First-principles data

cubic Laves phase LaOs₂ | HSE06 | computed VBM–CBM gap 0.00 eV; vs expt.: band gap = 0 eV (C15, a metal, no gap)
tetragonal OCl₂ (space group I4₁/amd, no. 141) | HSE06+D3 | computed VBM–CBM gap 3.19 eV
monoclinic SnGa₄S₇ (space group Pc, no. 7), ε_biax = +1% in the (001) plane | HSE06 | computed VBM–CBM gap 3.16 eV; vs expt.: unstrained SnGa4S7 (Pc): band gap = 3.1 eV
orthorhombic zirconium(IV) oxide (space group Pca2₁, no. 29), strained +4.5% in shear between [010] and [100] | mBJ | computed VBM–CBM gap 4.85 eV; vs expt.: unstrained ZrO2 (phase not stated): band gap = 5.7 eV (approximate)
trigonal Sr₃ZnTaNbO₉ (space group P3m1, no. 156) | HSE06 | computed VBM–CBM gap 4.67 eV
orthorhombic Ba₂CoAuN₂ (space group Pmmm, no. 47) | GGA-PBEsol | computed VBM–CBM gap 0.00 eV
C (space group I4/mmm) | HSE06+D3(BJ) | computed VBM–CBM gap 0.00 eV; vs expt.: C (diamond, Fd-3m): band gap = 5.5 eV (298 K)
trigonal Mo₂Ti₂S₃Te₅ (space group P3m1, no. 156) | HSE06 | computed VBM–CBM gap 0.00 eV
SnSeO5 (space group C2/c) | HSE06 | computed VBM–CBM gap 3.66 eV
SrRuTeO6 (space group P312), -2.25% biaxial strain in the (0001) plane, other dimensions held | HISS | computed VBM–CBM gap 2.93 eV
orthorhombic Rh₂B (space group Pnnm, no. 58), pressure: 4 GPa | GGA-PBEsol | computed VBM–CBM gap 0.00 eV
La3Cu2Sn4 (space group C2/m), +2% biaxial strain in the (100) plane, other dimensions held | HISS | computed VBM–CBM gap 0.00 eV
monoclinic Ti₂S₃Se (space group Pm, no. 6) | HSE06+D3(BJ) (remark: doubtful) | computed VBM–CBM gap 0.28 eV
monoclinic SnPt₂S₂Se₄ (space group Cm, no. 8) | HSE06+D3 | computed VBM–CBM gap 1.27 eV
Pt3SiGe4 (space group Pm) | HSE06 | computed VBM–CBM gap 0.00 eV
HfRhP (space group Pnma), -1.5% biaxial strain in the (001) plane | GGA-PBEsol | computed VBM–CBM gap 0.00 eV
monoclinic In₆Al₃GaP₁₀ (space group Pm, no. 6) | r2SCANh | computed VBM–CBM gap 1.99 eV
CrTi5MoN7 (space group R3m) | PBEsol+DMFT | computed VBM–CBM gap 0.00 eV
cubic ScAgZnAl (space group F4̄3m, no. 216) | mBEEF | computed VBM–CBM gap 0.00 eV
tetragonal Pd₆SbTe₂ (space group I4mm, no. 107), ε_biax = +1% in the (001) plane | HISS | computed VBM–CBM gap 0.00 eV
Ta2TiNb12 (space group I4/m) | HSEsol | computed VBM–CBM gap 0.00 eV
monoclinic elemental antimony (space group C2/m, no. 12) | r2SCAN+rVV10 | computed VBM–CBM gap 0.00 eV; vs expt.: Sb (amorphous): band gap = 0.1 eV
tetragonal Ba₂Mg₄PbSn₃ (space group P4̄m2, no. 115) | MS2 | computed VBM–CBM gap 0.00 eV
cubic Ti₃ZrO (space group Pm3̄m, no. 221) | r2SCAN+rVV10 | computed VBM–CBM gap 0.00 eV